Computed values

crystal & symmetry & system & functional & cell volume per atom [Å3/atom] & experiment \\
\hline
wurtzite AlAs & P63mc & - & MS2 & 23.0 & AlAs (F-43m): volume 22.67 Å³/atom (diffraction) \\
Al2 In1 O6 Y1 & R$\bar{3}$ & - & DFT (r2SCAN) & 12.1 & - \\
Pd1 Ta4 & Fmmm & - & MS-PBEl & 17.1 & - \\
CaTl2SnSe4 & I-42m & - & r2SCAN+rVV10 & 28.6 & - \\
rhombohedral barium bismuth oxide & - & ε_[0001] = +0.8%, uniaxial & DFT (r2SCAN) & 16.6 & unstrained BaBiO3 (R-3): volume 16.52 Å³/atom (diffraction) \\
Al1 Au1 S1 Se1 & P2 & - & DFT (PBEsol) & 19.9 & - \\
Be (beryllium) & P6$_{3}$/mmc & - & PBEsol+D3(BJ) & 7.5 & volume 8.11 Å³/atom (diffraction) \\
H6 K2 Sn1 & P$\bar{3}$m1 & - & r2SCANh & 14.2 & - \\
As1 Ga3 In1 P1 Sb2 & Pmm2 & ε_[001] = -1%, uniaxial & DFT (PBEsol) & 26.1 & - \\
PtS$_{2}$ (platinum disulphide) & P6$_{3}$mc & - & r2SCAN+rVV10 & 19.3 & PtS2 (P-3m1): volume 18.26 Å³/atom (diffraction) \\
Ag7 Sn1 & Fm$\bar{3}$m & under biaxial strain of +1.5% in the (111) plane & hybrid DFT (HSE06) & 18.6 & - \\
As3 Au4 P1 Sr4 & Imm2 & - & DFT (r2SCAN) & 26.0 & - \\